Computed values

We ran PBEsol on Bi2Th (P4/nmm) and found that its ΔEf is -0.57 eV/atom.
When Cu2Na3F5 (I4/mmm) is calculated with PBEsol, the cell volume per atom is 12.2 Å³/atom.
We ran HSEsol on an atomically thin sheet of SnGeF4 (P2_1) (layer count 2) and found that its electron affinity χ is 2.31 eV.
We ran PBE on Y2SSe2(11-20) surface (P-6m2) (thickness t = 6.6 Å) and found that its average nearest-neighbor distance is 2.679 Å, its height difference between the highest and lowest nuclei in the film is 4.612 Å and its shortest nearest-neighbor distance is 2.488 Å.
We ran PBE on AlIn3P2AsSb (Pmm2) and found that its mean bond length at the Al site for 4-fold coordination is 2.476 Å.
We ran PBEsol on Pd2Pt(0 0 1) surface (I4/mmm) (thickness t = 17.8 Å) (remark: doubtful: it includes the strain energy of another functional's geometry) and found that its surface energy γ is 1.92 J m⁻².
When Ga2In3As4Sb (Imm2) is calculated with PBE (remark: without LO-TO splitting), the ω_max(Γ) is 236 cm-1.
We ran r2SCAN on CuPt-ordered In2PAs(11-20) surface (thickness t = 4.2 Å) and found that its ionization energy is 5.47 eV.
When SnHfTeS3 (Pm) is calculated with LAK, the N(E) within ~0.4 eV of EF is 0.158 states/eV per atom.
We ran PET-MAD-S 1.6+D3(BJ) (machine-learned potential) on InGaSe2 (P63mc) and found that its cell volume per atom is 26.9 Å³/atom.
When a sheet of Sc2Ge2S5 (P-3m1) (1 layer) is calculated with rev-vdW-DF2, the calculated direct gap Eg,dir is 1.083 eV.
When the (10-10) face of zinc oxide (ZnO) (thickness t = 8.4 Å) is calculated with PW91, the electron affinity χ is 4.77 eV. Measurements on it find an electron affinity of 4.6 eV ((10-10) face).